DFT results

We ran MACE-MPA-0 (machine-learned potential) on a (010)-oriented surface of MoPt5 (Cmmm) (11.8-Å-thick slab) and found that its surface formation energy is 1.6 J/m². When the neutral niobium vacancy (14-fold site) in Nb6CP2 (C2/m) (supercell size: 27 atoms) is calculated with optB88-vdW, the density of states within about 0.4 eV of the Fermi energy is 0.507 states/eV per atom. We ran HISS on a (100)-oriented film of CaAl2Se4 (thickness ≈ 7 Å, indices referred to the ordered cell, S substituted for the outermost Se) and found that its CBM depth below vacuum is 2.7 eV. When the (100) surface of TiNi5Cu2 (I4/mmm) (7.2 Å film) is calculated with DFT-HSE06, the density of states within about 0.2 eV of the Fermi energy is 0.260 states/eV per atom. In the lab, PtSn4 (Ccce) shows a = 6.419 Å (298 K, Bond X-ray diffractometry, on the paper's own axes). When PtSn4 (Ccce) is calculated with DFT-r2SCAN, the lattice constant a is 6.481 Å, the b is 11.51 Å, the lattice parameter c is 6.432 Å, the ρ_calc is 9.272 g/cc, the average nearest-neighbor distance ⟨dNN⟩ is 2.799 Å and the average bond length from Pt to its 8 closest atoms is 2.809 Å. We ran SCAN+rVV10 on a neutral Ca-on-Pd antisite (4-fold site) in Ca2PtPd3Si4 (P-4m2) (40-atom cell, from the pure elements) (remark: doubtful: it includes the strain energy of another functional's geometry) and found that its formation enthalpy is 1.8 eV. We ran DFT-r2SCAN on Mn16SiGe (C2/m) and found that its density of states within about 0.4 eV of the Fermi energy is 1.124 states/eV per atom and its energy relative to the composition-weighted average of Mn8Si and Mn8Ge in their I4/mmm forms is 1.265 meV/atom. When Pb4Cd3SeTe6 (C2/m) is calculated with DFT-PBEsol, the theoretical energy gap between occupied and unoccupied states is 0.083 eV. When a (110)-oriented surface of Ti3PdNi2 (P4/mmm) (7.9-Å-thick slab) is calculated with DFT-r2SCAN, the surface formation energy is 1.7 J/m². We ran PET-OMat-S (machine-learned potential) on the neutral gallium vacancy (site 2 of 7) in Ga7P3AsSb3 (P1) (supercell size: 42 atoms, reference: pure elements) and found that its formation enthalpy is 2.2 eV. We ran PET-OMAD-S (machine-learned potential) on MoRuGe4 (P2_1/m) and found that its softest optical mode frequency at q = 0 (negative if unstable) is 54.42 cm-1. When SrMg4Ga2 (Cmmm) is calculated with PET-OMAD-S (machine-learned potential) (remark: without LO-TO splitting), the top zone-centre optical mode is 252 cm-1. When indium replacing antimony in HfTiSb (P4/nmm) (1 out of 8) is calculated with DFT-PBEsol, the density of states within about 0.4 eV of the Fermi energy is 0.654 states/eV per atom. We ran DFT-PBEsol on Mn2Pd3AgAu5 (Cm) and found that its V/N is 16 Å³/atom. We ran DFT-PBEsol on a (100)-oriented surface of CaNiSi3 (I4mm) (6.1-Å-thick slab) and found that its density of states within about 0.2 eV of the Fermi energy is 0.516 states/eV per atom. We ran AM05 on a (10-10)-oriented film of Ni6Zn2Ge (thickness ≈ 12 Å, indices referred to the ordered cell, Pt substituted for the outermost Ni) and found that its E_vac − EF is 5.0 eV. We ran r2SCAN+SOC on titanium replacing vanadium in HfVGa (Imma) (1 out of 12) and found that its density of states within about 0.4 eV of the Fermi energy is 0.885 states/eV per atom. When a (100)-oriented surface of WVO4 (Pmn2_1) (5.6-Å-thick slab) is calculated with DFT-HSE06, the theoretical band-gap energy is 1.4 eV. When the (100) surface of BeCdSe2 (Pmn21) (7.8 Å film) is calculated with DFT-HSE06, the average nearest-neighbor distance ⟨dNN⟩ is 2.293 Å, the film thickness measured between the outermost atomic centers is 6.600 Å and the minimum atomic pair distance r_min is 2.160 Å. We ran DFT-r2SCAN on a (10-10)-oriented surface of Ti6ZnAs2 (P-62m) (17.8-Å-thick slab) and found that its density of states within about 0.2 eV of the Fermi energy is 0.924 states/eV per atom. We ran DFT-r2SCAN on Zr2NbSb (P4/mmm) and found that its elastic modulus C33 is 221.2 GPa, its elastic modulus C44 is 61.03 GPa, its Poisson's ratio (Voigt–Reuss–Hill average) is 0.282, its longitudinal wave velocity of the polycrystalline aggregate is 5.183 km s⁻¹, its isotropic aggregate VS is 2.857 km s⁻¹ and its elastic Debye temperature θD is 342.8 K. When germanium replacing silicon in WRu3Si2 (P4/mmm) (5.56% Ge-doped) is calculated with HISS (remark: doubtful: the cell isn't fully relaxed), the density of states within about 0.4 eV of the Fermi energy is 0.231 states/eV per atom. We ran N12 on a (11-20)-oriented surface of Y2ScAlO6 (R-3) (5.5-Å-thick slab) (remark: doubtful: it includes the strain energy of another functional's geometry) and found that its surface formation energy is 1.0 J/m². We ran rVV10 on a nanosheet of KSnFI2 (P2_1/m) (2-layer) and found that its CBM depth below vacuum is 3.1 eV.